Na₇AgB₄O₁₀ (P1) by DFT (PBE) -> mean atomic volume 12.0 Å3/atom
zinc blende ZnS (F4̄3m), biaxial ε∥ = +1%, (001) plane by DFT-LDA -> mean atomic volume 18.8 Å3/atom [observed: unstrained ZnS (F-43m): volume = 19.09 Å³/atom (diffraction)]
chalcopyrite CuAlSe₂ by PET-MAD-S 1.6 (machine-learned potential) -> mean atomic volume 21.6 Å3/atom [observed: volume = 21.54 Å³/atom (diffraction)]
Ni₃Zn₃Ge₂ (Pmm2) by DFT (PBEsol) -> mean atomic volume 12.6 Å3/atom
Lu₂GaAlO₆ (R3) by DFT (PBE) -> mean atomic volume 11.3 Å3/atom
Li₂GeO₃ (Cmc2₁), biaxial ε∥ = +0.5%, (010) plane by r2SCAN meta-GGA -> mean atomic volume 10.6 Å3/atom [observed: unstrained Li2GeO3 (Cmc21): volume = 10.66 Å³/atom (diffraction)]
alpha-MoSi₂, uniaxial strain ∥ [110]: +1.6% by DFT (PBEsol) -> mean atomic volume 13.5 Å3/atom [observed: unstrained MoSi2 (I4/mmm): volume = 13.42 Å³/atom (diffraction)]
Hf₂Zr₃TaN₆ (P3m1) by SevenNet-l3i5 (machine-learned potential) -> mean atomic volume 11.7 Å3/atom